First-principles data

monoclinic NaAl₂Se₃I in Cm, monoclinic by HSE06 hybrid DFT -> calculated energy band gap 3.1 eV
monoclinic RbPSe₂F₂ in C2/c, monoclinic by HSE06 hybrid DFT -> calculated energy band gap 3.7 eV
MoRuGe in F-43m by HSE06 hybrid DFT -> calculated energy band gap 0.1 eV
rhombohedral YGaTe₂ in R3̄m, rhombohedral by HSE06 hybrid DFT -> calculated energy band gap 0.2 eV
tetragonal NaCa₂MgPd₂Cd₄ in P4/mbm, tetragonal by r2SCAN meta-GGA -> calculated energy band gap 0.0 eV
trigonal TiO₂ in P3̄1m, trigonal by HSE06 hybrid DFT -> calculated energy band gap 3.4 eV; vs experimental value: TiO2 (phase not stated): band gap = 3.05 eV (above 800 K)
Gd2S3-type Y₂O₃ by r2SCAN meta-GGA -> calculated energy band gap 3.3 eV; vs experimental value: Y2O3 (Ia-3): band gap = 5.6 eV (approximate value)
alpha-Bi₂O₂(SeO₃) in Aem2, orthorhombic by HSE06 hybrid DFT -> calculated energy band gap 4.1 eV
cubic MgAl₂Te₄ in Fd3̄m, cubic by G0W0 with spin-orbit coupling -> calculated energy band gap 1.5 eV
orthorhombic CdCrSe₂ in I2₁2₁2₁, orthorhombic by r2SCAN meta-GGA -> calculated energy band gap 0.0 eV
lautite (CuAsS) in Pnma, orthorhombic by HSE06 with spin-orbit coupling -> calculated energy band gap 0.6 eV
monoclinic NbS₂I₂ in C2/m, monoclinic by r2SCAN+D4 -> calculated energy band gap 1.5 eV
Li2TaSbO6 in R3 by HSE06 hybrid DFT -> calculated energy band gap 4.9 eV
Li2SnGeS4 in Cm by DFT (PBEsol) -> calculated energy band gap 1.7 eV
hexagonal Li₂Rh₂PdZn in P6̄m2, hexagonal by r2SCAN meta-GGA -> calculated energy band gap 0.0 eV
K3GeClF6 in P4/mbm by HSE06 hybrid DFT -> calculated energy band gap 6.8 eV
K3Na(SO4)2 in P-3m1 by HSE06 hybrid DFT -> calculated energy band gap 7.5 eV
cubic TcO₃ in Pm3̄m, cubic by r2SCAN meta-GGA -> calculated energy band gap 0.0 eV
As2P2S4 in C2/c by HSE06 hybrid DFT -> calculated energy band gap 2.8 eV
rhombohedral Rb₂Sr₂W₃O₁₂ in R3̄m, rhombohedral by r2SCAN meta-GGA -> calculated energy band gap 2.9 eV
monoclinic SnGeOF₂ in C2/m, monoclinic by rev-vdW-DF2 -> calculated energy band gap 3.0 eV
trigonal AuReO₄ in P3₁21, trigonal by HSE06 hybrid DFT -> calculated energy band gap 3.6 eV
monoclinic KSCN in Cm, monoclinic by HSE06 hybrid DFT -> calculated energy band gap 5.5 eV
PtGaSi in F-43m by r2SCAN meta-GGA -> calculated energy band gap 0.0 eV
KNb3Sb5 in P6/mmm by r2SCAN meta-GGA -> calculated energy band gap 0.0 eV
monoclinic InBrF₂ in C2/m, monoclinic by HSE06 hybrid DFT -> calculated energy band gap 4.0 eV
tetragonal Cs₂HgTe₂ in I4/mmm, tetragonal by HSE06 hybrid DFT -> calculated energy band gap 2.4 eV
orthorhombic LiGe₂N₃ in Cmc2₁, orthorhombic by r2SCAN+rVV10 -> calculated energy band gap 3.5 eV; vs experimental value: band gap = 4.16 eV
MgRh6As4 in R-3m by r2SCAN meta-GGA -> calculated energy band gap 0.0 eV
cubic perovskite CsSnCl₃ by HSE06 hybrid DFT -> calculated energy band gap 1.3 eV; vs experimental value: band gap = 2.83 eV (cubic perovskite, powder, 300 K, UV-visible diffuse reflectance)
Sn3O4 in C2/m by HSE06 hybrid DFT -> calculated energy band gap 1.8 eV; vs experimental value: Sn3O4 (phase not stated): optical gap = 2.73 eV (microwave-hydrothermal flower-like microspheres)
monoclinic AsSCl in P2₁/c, monoclinic by HSE06 hybrid DFT -> calculated energy band gap 2.5 eV